DFT results

Crystal	Symmetry	System	Functional	Remark	Highest Γ-point phonon frequency [cm^-1]	expt.
BaZrS$_{3}$ (barium zirconium trisulfide)	R$\bar{3}$c	-	GGA-PBEsol	without LO-TO splitting	433	-
Zr$_{2}$TiAu	P4/mmm	ε$_{biax}$ = -1.6% in the (100) plane	PET-OMat-S (machine-learned potential)	without LO-TO splitting	250	-
La$_{2}$Ir$_{2}$Ni	Immm	ε$_{biax}$ = +1.5% in the (001) plane	GGA-PBEsol	without LO-TO splitting	218	-
In$_{5}$P$_{4}$Sb	Imm2	ε$_{biax}$ = -1.2% in the (100) plane	GFN1-xTB (tight binding)	without LO-TO splitting	352	-
Ni2TaPO7	Cm	-	HSE	not the ground state; without LO-TO splitting	1118	-
Sn3Ge2Si3	P3m1	at 2 GPa	GFN1-xTB (tight binding)	without LO-TO splitting	382	-
SrNi2As2	I4/mmm	-1.5% biaxial strain in the (100) plane	HSE	without LO-TO splitting	240	-
KBaTi2O6	Pmm2	-	MACE-MPA-0 (machine-learned potential)	without LO-TO splitting	552	-
Mg3Au4Sn	Im-3m	-	GGA-PBEsol	without LO-TO splitting	235	-
PdPt$_{7}$Ge$_{2}$	Cm	-	SevenNet-0 (machine-learned potential)	without LO-TO splitting	220	-
Ga$_{3}$BP$_{4}$	P$\bar{4}$m2	ε$_{biax}$ = +0.75% in the (001) plane	MACE-MPA-0+D3(BJ) (machine-learned potential)	without LO-TO splitting	511	-
AgCuAl	I4mm	-	HSE	without LO-TO splitting	244	-
RuRhPtAl$_{3}$	Amm2	-	r²SCAN	without LO-TO splitting	350	-
HfTiN$_{2}$S	I4mm	-	LDA	without LO-TO splitting	686	-
Ta2W2Mo	I4mm	+2% uniaxial strain along [100]	r²SCAN	without LO-TO splitting	247	-
CsReCl6	R-3	-	r²SCAN	without LO-TO splitting	371	-
Mg$_{3}$Zn$_{2}$Cu	Cmmm	lattice parameters set to Mg$_{3}$Au$_{2}$Cu values	PET-OMat-S (machine-learned potential)	without LO-TO splitting	252	-
Pt3Ag2Cu	P-3m1	-1% uniaxial strain along [11-20]	GGA-PBEsol	without LO-TO splitting	242	-
HfRhNiCu	Pmmm	-	PET-OMat-S (machine-learned potential)	without LO-TO splitting	230	-
KBrCl$_{2}$	R$\bar{3}$m	-	LDA	without LO-TO splitting	280	-
TiAg2	P6/mmm	-	GGA-PBEsol	without LO-TO splitting	199	-
InGa4PAs4	R3m	at 3 GPa	r²SCAN	without LO-TO splitting	377	-
wurtzite BAs	P63mc	-	GGA-PBEsol	without LO-TO splitting	702	BAs (zinc blende, F-43m): highest zone-centre phonon 697.7 cm⁻¹ (single crystal, Raman spectroscopy)
HfNiBi	F$\bar{4}$3m	ε$_{biax}$ = +3% in the (110) plane	HSE	without LO-TO splitting	189	-
Au$_{3}$AsS$_{4}$	Pmn2$_{1}$	-	GGA-PBEsol	without LO-TO splitting	377	-
Pd$_{2}$AgZn	Fm$\bar{3}$m	pressurized to 16 GPa	CHGNet 0.3.0 (machine-learned potential)	without LO-TO splitting	194	-
VRu$_{2}$	Immm	ε$_{biax}$ = +0.8% in the (100) plane	MACE-MPA-0 (machine-learned potential)	without LO-TO splitting	173	-
Ga4PAsSb2	Pmm2	+1.5% uniaxial strain along [010], other dimensions held	GGA-PBEsol	without LO-TO splitting	314	-
RhAuCu$_{4}$	F$\bar{4}$3m	-	GGA-PBEsol	without LO-TO splitting	383	-
Mo$_{2}$Si$_{3}$C$_{5}$	R3m	ε$_{biax}$ = -1% in the (0001) plane	r²SCAN	without LO-TO splitting	853	-
AgAuBaF6	C2, no. 5	+6.75% shear strain between [001] and [010]	r²SCAN	without LO-TO splitting	600	-
Al$_{3}$BN$_{2}$P$_{2}$	P$\bar{4}$m2	ε$_{biax}$ = +0.8% in the (001) plane	optB88-vdW	without LO-TO splitting	697	-